Calculated properties

Calculations on WO3 in P-421m with PET-OMAD-S (machine-learned potential) yield a V/N of 13.9 Å3/atom. Measurements on WO3 (P21/c) find a volume of 13.24 Å³/atom (diffraction).

With SevenNet-l3i5 (machine-learned potential), we obtain for CaAgSe2 in P4/mmm a formation energy from the elements of -0.95 eV/atom.

Calculations on ordered Hf0.5Ti1.5P in I4mm with optB88-vdW yield a computed E_gap of 0.00 eV.

Calculations on In3Ga4P6As in R3m (+1% biaxial strain in the (0001) plane) with hybrid DFT (HSE06) yield a V/N of 23.3 Å3/atom.

Calculations on C15H10O2 in P-1 with evGW0@r2SCAN yield a computed lowest direct band-gap energy E_dir of 3.789 eV.

Calculations on NbSe2 in Pa-3 with LAK yield a density of states within about 0.4 eV of the Fermi energy of 1.007 states/eV per atom.

With PET-OMat-S (machine-learned potential), we obtain for AgInGa5 in P4/mmm (biaxial ε∥ = +1.2%, (110) plane) (remark: doubtful: it relaxed to a cell whose proportions differ from the given one's by over 8%) an energy relative to the unstrained structure of 0.934 meV/atom and an avg. in-plane stress (+ = tension) of 0.615 GPa.

Calculations on Bi2Te3 in P-3m1 ((0001) in-plane biaxial strain of +2%, no out-of-plane cell relaxation) with HSE06+D3 yield a computed lowest direct band-gap energy E_dir of 1.064 eV, an energy relative to the unstrained structure of 6.640 meV/atom and an avg. in-plane stress (+ = tension) of 1.422 GPa. When unstrained Bi2Te3 (R-3m) is measured, the smallest direct gap is 0.18 eV.

Calculations on RbNiO6I in P312 (at 3 GPa) with DD-RSH-CAM yield a strong-absorption edge at α = 10 × 10⁴ cm⁻¹ of 4.948 eV, a reflectance (589 nm) of 10.47 %, an index of refraction n for 589 nm light of 1.956, a k (589 nm) of 0.000, an index of refraction n for 193 nm light of 1.418 and a k (193 nm) of 1.022.

With SOGGA, we obtain for RuNiPtTi in F-43m a density of states within about 0.2 eV of the Fermi energy of 1.434 states/eV per atom, a ⟨vF⟩ of 1.783 10⁵ m/s, a spin polarization around the Fermi energy of 1.25 % and a largest on-site spin moment of 0.548 Bohr magnetons.

With mBEEF, we obtain for TaCr3S8 in R-3m (up-up-down magnetic order) a density of states within about 0.4 eV of the Fermi energy of 0.588 states/eV per atom, a spin polarization around the Fermi energy of 19.73 %, a largest on-site spin moment of 2.808 Bohr magnetons and an energy relative to the ferromagnetically initialized state of 83.75 meV per Cr atom.

With MS-PBEl, we obtain for Fe2Co2Al3Si in P4/mmm (uniaxially strained by +2% along [001]) a magnetization M of 0.20 μ_B/atom.

With PET-MAD-S 1.6 (machine-learned potential), we obtain for InGa3PBi3 in Pmm2 (remark: without LO-TO splitting) a highest optical phonon frequency at Γ of 301 1/cm.

With GW (G0W0@PBEsol), we obtain for C10H16N2O2 in P-1 (at 1.5 GPa) a computed lowest direct band-gap energy E_dir of 5.097 eV.

With DFT (r2SCAN), we obtain for MnCo2Zn in R-3m (remark: not the ground state; doubtful) a formation energy from the elements of -0.02 eV/atom.

Calculations on Sr2CuO3 in Immm (biaxial ε∥ = -1.5%, (100) plane) with DFT (r2SCAN) yield a density of states within about 0.2 eV of the Fermi energy of 0.113 states/eV per atom, an energy relative to the unstrained structure of 6.008 meV/atom and an avg. in-plane stress (+ = tension) of -4.312 GPa.

With PET-OMAD-S (machine-learned potential), we obtain for Cd2AsCl in R3m a formation energy from the elements of -0.33 eV/atom.

Calculations on Ba2PdLi3Ga4 in P-4m2 with DFT (PBEsol) yield a formation energy from the elements of -0.33 eV/atom.

With DFT (PBEsol), we obtain for La2Hf2O5Se2 in I4/mmm (remark: without LO-TO splitting) a highest optical phonon frequency at Γ of 864 1/cm.

Calculations on Pb3Ge5 in R3m with WC (remark: doubtful: it includes the strain energy of another functional's geometry) yield a formation energy from the elements of 0.21 eV/atom.

Calculations on CSe2 in P42/mnm (at 3 GPa, started as P41212) with HSE06+D3 yield a V/N of 25.1 Å3/atom.

Calculations on K3TaSeTe3 in R3m (+1% uniaxial strain along [0001]) with MACE-MPA-0 (machine-learned potential) yield a V/N of 39.8 Å3/atom.

With revM11, we obtain for orpiment (As2S3) in P21/c (ε = -3.6% along [001], all other strain components zero) a computed lowest direct band-gap energy E_dir of 7.937 eV. Experimentally, unstrained As2S3 (phase not stated) has a smallest direct gap of 2.8 eV (single crystal, absorption).

With DFT (PBEsol), we obtain for ScLuAl2O6 in P-3m1 an electron band mass of 0.40 m_e.

With DFT (r2SCAN), we obtain for BaVAs2O8 in C2/m a largest on-site spin moment of 0.991 Bohr magnetons.

Calculations on YAlCO in R-3m with DFT (PBEsol) yield a computed lowest direct band-gap energy E_dir of 1.078 eV.

With BEEF-vdW, we obtain for Lu2NO in Fd-3m a density of states within about 0.4 eV of the Fermi energy of 0.229 states/eV per atom.

With DFT (r2SCAN), we obtain for HfTi3Si2C6 in P3m1 a computed lowest direct band-gap energy E_dir of 1.068 eV.

Calculations on C6H6N4O2 in P-1 (-3% biaxial strain in the (001) plane) with DFT (LDA) yield a computed E_gap of 2.22 eV.

Calculations on C6H5N3OS in P21 (at 4 GPa) with r2SCAN+D3(BJ) yield a longest S bond length in the first coordination shell of 1.711 Å and a relative change in volume ΔV/V0 of -14.38 %.

With DFT (PBEsol), we obtain for RuGe2 in P4/mmm (on the lattice of RuSi2) an elastic modulus C33 of 528.3 GPa, an elastic modulus C44 of 32.90 GPa, a ν_VRH of 0.365, a longitudinal wave speed cL in a polycrystal of 6.085 km/s, an isotropic aggregate VS of 2.806 km/s and a Debye characteristic temperature from elastic data of 388.5 K.

Calculations on KAlSeTe in P2221 with DFT (r2SCAN) yield a formation energy from the elements of -1.11 eV/atom.